Computed values

## Y2Re2CSi2 [C2/m], at 6 GPa
DFT-r2SCAN results
electronic density of states near the Fermi level (within about 0.2 eV): 0.507 states/eV per atom

## Sr3Sc2Cr2As2O5 [I4/mmm]
SevenNet-l3i5 (machine-learned potential) results
wavenumber of the lowest-lying optical phonon at the Brillouin zone centre (negative if imaginary): -50.24 cm-1

## AgNi3 [#221]
PET-OMat-S (machine-learned potential) results
remark: without LO-TO splitting
highest phonon wavenumber at q = 0 (without LO–TO splitting): 257 cm-1

## GaSr2P2O8F2 [#14], -0.75% biaxial strain in the (001) plane
PET-OMAD-S+D3(BJ) (machine-learned potential) results
wavenumber of the lowest-lying optical phonon at the Brillouin zone centre (negative if imaginary): 60.51 cm-1

## InAl5N5Sb [P3m1]
HSE12s results
calculated bandgap energy: 0.00 eV

## Pb3SnIn2Fe6 [#44]
HSE12 results
remark: not the ground state
electronic density of states near the Fermi level (within about 0.4 eV): 0.313 states/eV per atom
spin polarisation near the Fermi level: -14.98 %
largest atomic spin magnetic moment: 3.068 μB

## Ga4PtRu3 [#166]
RPA@r²SCAN results
formation enthalpy: -0.47 eV atom⁻¹

## AgNiRhIr [#35]
DFT-r2SCAN results
remark: doubtful: it includes the strain energy of another functional's geometry
formation enthalpy: 0.28 eV atom⁻¹

## Ge7Si4C3 [#160]
PET-OMat-S (machine-learned potential) results
V/N: 17.5 Å³ per atom

## NbScSnBaO6 [#160]
DFT-PBEsol results
formation enthalpy: -2.81 eV atom⁻¹

## PdIr4V5 [#123]
PET-MAD-S 1.6 (machine-learned potential) results
V/N: 13.8 Å³ per atom

## HfTi2CrN4 [#160]
DFT-r2SCAN results
magnetization M: 0.29 Bohr magnetons per atom

## MgZn2Cl6 [C2/m]
r²SCAN+rVV10 results
V/N: 21.3 Å³ per atom

## PtSnO4 [#109]
DFT-PBEsol results
remark: doubtful
mean high-frequency relative permittivity: 7.653
directionally averaged long-wavelength refractive index: 2.766

## calcium metastannate [#127]
DFT-PBEsol results
me*: 0.28 m_0

## Cu3Cr [#59], +2% biaxial strain in the (001) plane, other dimensions held
DFT-PBEsol results
remark: doubtful
E_strain: 8.759 meV per atom

## Co3Hf3GeSi2 [#174]
DFT-r2SCAN results
ρ: 10.80 g/cm³
mean nearest-neighbour (NN) spacing: 2.498 Å
lattice constant a: 6.263 Å
c lattice constant: 3.805 Å
mean distance d_avg of the 15 nearest atoms from the Hf site: 2.929 Å

## Ag4In3 [I4/mmm]
SOGGA11 results
calculated bandgap energy: 0.00 eV

## C2H12F6N6Ti [C2/m], +1.2% biaxial strain in the (001) plane
SevenNet-0+D3(BJ) (machine-learned potential) results
E_strain: 0.621 meV per atom
mean in-plane stress (negative in compression): 0.831 GPa

## Mo5NbTa6 [#71]
r²SCAN+rVV10 results
calculated bandgap energy: 0.00 eV

## CH8N4O4S [#2], at 2 GPa
DD-r²SCANH results
calculated bandgap energy: 9.33 eV

## natrochalcite-type RbH3Cu2S2O10
SevenNet-0 (machine-learned potential) results
remark: not the ground state
shear modulus (VRH average): 18.08 GPa
VRH Young's modulus: 44.86 GPa
Hill-averaged Poisson ratio: 0.241
polycrystalline longitudinal sound velocity: 3.924 km/s
transverse acoustic velocity vT in polycrystalline form: 2.293 km/s
Debye temperature (elastic): 332.6 K

## scandium disilicide [#63]
DFT-HSE06 results
V/N: 16.6 Å³ per atom
measured: ScSi2 (P6/mmm): volume 15.02 Å³/atom (diffraction)

## stannite-type InMn2CuSe4, +1% uniaxial strain along [110], other dimensions held
MACE-MPA-0 (machine-learned potential) results
E_strain: 0.546 meV per atom
uniaxial stress (+ tensile, − compressive): 0.679 GPa